HSE run on CaScTaIr2 in I-4m2, no. 119, (100) surface, t_film = 8.7 Å finished: vacuum work function = 3.39 eV
TM run on Ni5InTe in P4/mmm, no. 123, neutral antisite Ni on the Te sublattice (Ni_Te), 28-atom simulation cell finished: density of states within about 0.4 eV of the Fermi energy = 0.928 states/eV per atom, near-EF spin polarization = -11.70 %, total magnetization of the cell = 1.333 μ_B, maximum local spin moment = 0.568 μ_B
HSE run on In2Sn7 in P-31m, no. 162, (10-10) surface, t_film = 4.9 Å finished: calculated energy band gap = 0.00 eV
HSE12 run on RbKGa2H2 in Cm, no. 8 (remark: doubtful: it includes the strain energy of another functional's geometry) finished: mixing energy relative to KGaH and RbGaH in the R-3m structure = 2.073 meV per atom
r²SCAN run on MgAu2AgAl2 in P-3m1, no. 164 finished: E_f = -0.39 eV atom⁻¹
r²SCAN run on CaZn2Sn2 in I4/mmm, no. 139, (100) surface, t_film = 9.0 Å finished: calculated energy band gap = 0.00 eV
LDA run on LaScPd2 in P4/mmm, no. 123, (110) surface, t_film = 9.5 Å finished: calculated energy band gap = 0.00 eV
r²SCAN run on K2SiAs2 in Ibam, no. 72 finished: cell length a = 7.002 Å, unit cell dimension b = 13.32 Å, length of lattice vector c = 6.355 Å; vs measured: a = 6.999 Å (quoted from Hurng et al., on the paper's own axes)
DD-RSH-CAM run on orthorhombic Sb2Se3 finished: calculated energy band gap = 1.34 eV; vs measured: band gap 1.18 eV (298 K)
GGA-PBEsol run on In4GaN5 in Imm2, no. 44, (100) surface, t_film = 6.9 Å finished: calculated direct gap Eg,dir = 0.810 eV; vs measured: Ga0.2In0.8N (alloy, P63mc): band gap 0.98 eV (film, 10 K, photoluminescence)
GGA-PBEsol run on GaAl4P2As3 in Imm2, no. 44 finished: calculated largest spacing between adjacent energy levels near the Fermi level = 1.302 eV, calculated energy gap between occupied and unoccupied states = 1.302 eV
N12 run on Sc4In3N7 in Immm, no. 71, Si-for-In substitution (Si_In) (site 2 of 2), 1 out of 6 finished: calculated largest spacing between adjacent energy levels near the Fermi level = 1.236 eV, calculated energy gap between occupied and unoccupied states = 0.000 eV
r²SCAN run on ZrPdAg in I4mm, no. 107, (100) surface, t_film = 8.7 Å finished: E_surf = 2.03 J m⁻²
MVS run on CrCdO6I in P312, no. 149 (remark: not the ground state) finished: maximum local spin moment = 2.843 μ_B
AM05 run on MgLa2Zn4Si3 in C222, Li substituting for Zn (site 1 of 3), 1 in 12 (remark: doubtful: it includes the strain energy of another functional's geometry) finished: substitutional energy = -0.38 eV
GGA-PBEsol run on VMnAl2, (110)-oriented film, approximately 12 Å thick finished: magnetic moment per atom = 0.15 Bohr magnetons per atom
GGA-PBEsol run on Ta2CSi in P63/mmc, no. 194, neutral antisite C on the Si sublattice (C_Si), 32-atom cell, μi = μi(pure element) finished: defect formation energy = 2.37 eV
LDA run on SnBi4S7 in P-3m1, no. 164, As-for-S substitution (As_S) (site 2 of 4), 1 out of 21 (remark: doubtful: it includes the strain energy of another functional's geometry) finished: substitutional energy = 1.19 eV
GGA-PBEsol run on Hf2NbPd9 in P4/mmm, no. 123, Ti-for-Hf substitution (Ti_Hf), 1 out of 4 finished: density of states within about 0.4 eV of the Fermi energy = 0.772 states/eV per atom, near-EF spin polarization = 19.44 %, total magnetization of the cell = 1.685 μ_B, maximum local spin moment = 0.505 μ_B
HSE run on Pb2HfSnO6 in R3, no. 146, neutral Pb vacancy (V_Pb) (site 1 of 2), 30-atom simulation cell finished: calculated largest spacing between adjacent energy levels near the Fermi level = 2.080 eV, calculated energy gap between occupied and unoccupied states = 1.123 eV
TM run on Zn2AlNO2 in Cmc21, no. 36, (100) surface, t_film = 9.5 Å finished: IP = 5.58 eV
HSE12 run on ScAl2Si2 in P-3m1, no. 164, (0001) surface, t_film = 6.2 Å finished: density of states within about 0.2 eV of the Fermi energy = 0.409 states/eV per atom
GGA-PBEsol run on CoCuAl2 in Fm-3m, no. 225, neutral Co vacancy (V_Co), 32-atom simulation cell finished: density of states within about 0.4 eV of the Fermi energy = 0.490 states/eV per atom
GGA-PBEsol run on V3PdCu in I4mm, no. 107 finished: bulk modulus B0 = 200 GPa